Computed values

MnSi4 in Im-3m, No. 229, constrained to the MnGe4 lattice
functional: DFT (LDA)
net spin moment: 0.47 μ_B/atom

In3AlAs2Sb2 in P3m1, No. 156, P = 6 GPa
functional: DFT-HSE06
calculated energy band gap: 0.20 eV

TaIrAl in P-62m, No. 189
functional: DFT-PBEsol
electrical resistivity at 300 K: 57.2 uOhm cm

PdPbF6 in R-3
functional: HSE12s+SOC
remark: doubtful: it relaxed to a cell whose proportions differ from the given one's by over 8%
calculated direct band gap: 3.529 eV
hole conductivity effective mass (directional harmonic mean): 0.443 m_e
Hill-averaged shear modulus G_H: 9.11 GPa
Young's modulus E in the Hill approximation: 16.76 GPa
second-order elastic constant C11: 16.72 GPa
second-order elastic constant C12: -9.34 GPa

LuScN2 in C2/m, No. 12
functional: DFT-HSE06
V/N: 12.4 Å³ per atom

Mg4Se3O in P-43m, No. 215
functional: DFT-PBEsol
softest optical mode frequency at q = 0 (negative if unstable): 76.01 cm-1

Sb in I4/mmm, No. 139
functional: DFT-PBEsol
remark: doubtful: it relaxed to a cell whose proportions differ from the given one's by over 8%
V/N: 26.4 Å³ per atom
measured: Sb (R-3m): volume 29.99 Å³/atom (78 K, diffraction)

PbSi2CGe2 in P3m1, +3% biaxial strain in the (11-20) plane
functional: WC
electronic density of states near the Fermi level (within about 0.2 eV): 0.088 states/eV per atom
energy relative to the unstrained structure: 18.78 meV per atom
avg. in-plane stress (+ = tension): 4.555 GPa

PbMg2H6 in P4/mmm
functional: PET-OMAD-S (machine-learned potential)
E_form: 0.08 eV/atom

NaTlS3 in Cm, No. 8
functional: PET-MAD-S 1.6 (machine-learned potential)
V/N: 26.3 Å³ per atom

GaAlP2 in P21/m, No. 11
functional: r2SCAN-L
V/N: 20.7 Å³ per atom

L12 ScRh3
functional: DFT-r2SCAN
theoretical density: 9.929 g/cm^3
mean distance to the closest neighbouring atom: 2.755 Å
a: 3.896 Å
average nearest-neighbor distance at the 12-coordinate Sc site: 2.755 Å
measured: a = 3.903 Å (polycrystal)

Au2CdSiTe4 in I-42m, No. 121
functional: DFT-r2SCAN
E_form: -0.15 eV/atom

L12 FePd3 in Pm-3m, No. 221, P = 7.5 GPa
functional: DFT-r2SCAN
net spin moment: 1.10 μ_B/atom
measured: FePd3 (Cu3Au type, Pm-3m) at ambient pressure: saturation moment per atom 1.09 μB (0 K, ordered state)

BeZnS2 in P-4m2, No. 115, ε_[001] = +1.5%, uniaxial
functional: DFT-PBEsol
remark: without LO-TO splitting
maximum zone-center phonon frequency (no LO-TO splitting): 569 cm-1

Hg6Se4TeS in Cm, No. 8
functional: vdW-DF2
remark: doubtful: it includes the strain energy of another functional's geometry
E_form: 0.08 eV/atom

W2Sn2SSe7 in P3m1
functional: r2SCAN+rVV10
electronic density of states near the Fermi level (within about 0.4 eV): 0.165 states/eV per atom

Ti2CrMo3 in R-3m, No. 166
functional: MACE-MPA-0 (machine-learned potential)
Hill-averaged shear modulus G_H: 63.35 GPa
Young's modulus E in the Hill approximation: 170.8 GPa
maximum phonon frequency at Γ (simulation cell): 262.8 cm-1
ΔH_mix relative to TiCr2 (Fd-3m) and TiMo2 (Fd-3m): 30.19 meV per atom
VRH Poisson's ratio: 0.348
longitudinal wave speed c_L in a polycrystal: 5.990 km s⁻¹

In4AlP2As3 in R3m
functional: DFT-r2SCAN
hole conductivity effective mass (directional harmonic mean): 0.141 m_e

Cu2Lu2STe3 in C2, No. 5
functional: MACE-MPA-0 (machine-learned potential)
bulk modulus B: 44 GPa

BaSe in R3m, No. 160, constrained to the BaTe lattice
functional: DFT-HSE06
calculated direct band gap: 2.935 eV
measured: unstrained BaSe (NaCl structure, Fm-3m): smallest direct gap 3.66 eV (2 K, at X)

Mg2CdHgSSe3 in Amm2, No. 38
functional: LAK
hole conductivity effective mass (directional harmonic mean): 0.421 m_e
ΔH_mix relative to Cd3HgSSe3 (Amm2) and Mg3HgSSe3 (Amm2): -1.051 meV per atom

TiOsCoGa in F-43m
functional: RPA@r2SCAN
E_form: -0.46 eV/atom

Au2HPS4 in P1, No. 1, constrained to the Ag2HPS4 lattice
functional: DFT-PBEsol
softest optical mode frequency at q = 0 (negative if unstable): 39.07 cm-1

Ni6Zn2N in Fm-3m, No. 225
functional: DFT-HSE06
V/N: 10.6 Å³ per atom

SrCaZnGa in Amm2, No. 38
functional: PET-OMat-S (machine-learned potential)
remark: doubtful: it relaxed to a cell whose proportions differ from the given one's by over 8%
Hill-averaged shear modulus G_H: 13.05 GPa
Young's modulus E in the Hill approximation: 33.64 GPa
VRH Poisson's ratio: 0.289
longitudinal wave speed c_L in a polycrystal: 3.434 km s⁻¹
v_t (polycrystal): 1.872 km s⁻¹
Θ_D (elastic): 201.7 K

Ca2MgNSb in P4/mmm
functional: PET-OMAD-S (machine-learned potential)
Hill-averaged shear modulus G_H: 54.76 GPa
Young's modulus E in the Hill approximation: 129.2 GPa
second-order elastic constant C11: 135.3 GPa
second-order elastic constant C12: 14.21 GPa
second-order elastic constant C13: 43.17 GPa
second-order elastic constant C33: 136.9 GPa

cubic BaSnO3
functional: DFT-PBEsol
calculated energy band gap: 0.82 eV
measured: band gap 2.99 eV (cubic perovskite, single crystal, 300 K, optical absorption)

blue gold (AuIn2), ε_[110] = +0.75%, uniaxial
functional: SOGGA11
softest optical mode frequency at q = 0 (negative if unstable): 119.4 cm-1

Sc4BS3 in Cmmm
functional: optB88-vdW
V/N: 17.1 Å³ per atom

Hf2TiSe6 in R-3, No. 148, -3% equibiaxial strain in (0001)
functional: rVV10
electronic density of states near the Fermi level (within about 0.2 eV): 0.194 states/eV per atom
energy relative to the unstrained structure: 18.11 meV per atom
avg. in-plane stress (+ = tension): -4.007 GPa

V8Pd in I4/mmm, No. 139, P = 4.5 GPa
functional: DFT-r2SCAN
V/N: 13.1 Å³ per atom